| Crystal | Space group | Theory | Remark | Calculated bandgap energy [eV] | measured |
|---|---|---|---|---|---|
| C12H14O6 | P2_1/c, #14 | HSE | - | 3.17 | - |
| CrTi3Sb2(PO4)6 | P1 | HSE | - | 1.28 | - |
| BaCoO6Se2 | C2/c, #15 | r²SCAN+U | - | 3.29 | - |
| PbInO(AsO4) | C2/c | HSE | - | 4.73 | - |
| Ge2Ni8Si | Immm, #71 | r²SCAN | - | 0.00 | - |
| BaN | C2/m | HSE | - | 0.00 | - |
| Al3Ni2V | P4/mmm, #123 | r²SCAN | - | 0.00 | - |
| Tl3Cr2Cl9 | P63/mmc | HSE | - | 3.57 | - |
| ErTmO2(CN2) | P3m1 | HSE | 4f levels left out | 5.25 | - |
| RbLa(CO3)2 | C2/c | HSE | - | 6.14 | - |
| Br4HfI2Tl2 | C2/m, #12 | HSE | - | 3.51 | - |
| NaMnHfS4 | Cm | HSE | - | 0.00 | - |
| PmS3Yb | Cmcm, #63 | HSE | 4f levels left out | 1.62 | - |
| AsBaCaF | P4/nmm, #129 | HSE | - | 2.18 | - |
| Sc4SiN2S | P-6m2 | HSE | - | 0.00 | - |
| Co2O8P2Ra | R-3, #148 | HSE | - | 3.96 | - |
| monoclinic GdKO8W2 | - | HSE | - | 5.23 | band gap 4.3 eV (single crystal) |
| CaMg5P4 | P-3m1, #164 | HSE | - | 1.97 | - |
| C12H10ClF3O3 | P-1, #2 | HSE | - | 3.85 | - |
| C26H37ClO6SSi | P1 | HSE | - | 3.72 | - |
| Ag2GeMn2S6 | C2/m, #12 | HSE | - | 0.81 | - |
| SrAlCmO4 | I4mm, #107 | HSE | - | 4.80 | - |
| IrLa2Zn | Amm2, #38 | r²SCAN | - | 0.00 | - |
| Ni5O8 | C2/m, #12 | HSE | - | 2.13 | - |
| Sc4Co4Ga | C2/m | r²SCAN | - | 0.00 | - |
| B2CoO6Si | R-3, #148 | HSE | - | 4.94 | - |
| SSc | P6_3/mmc, #194 | r²SCAN | - | 0.00 | SSc (Fm-3m): band gap 0 eV (metallic, no gap) |
| AlO4Ta | Pbcn, #60 | HSE | - | 4.99 | - |
| Al3Er2Ge4 | Cmce, #64 | r²SCAN | 4f levels left out | 0.00 | - |
| Li3Pb2NpS6 | C2/m | HSE | - | 1.20 | - |
| (CH3NH3)2AgRuCl6 | P-1 | HSE | - | 2.11 | - |
| CaTe2 | Pa-3, #205 | HSE | - | 2.59 | - |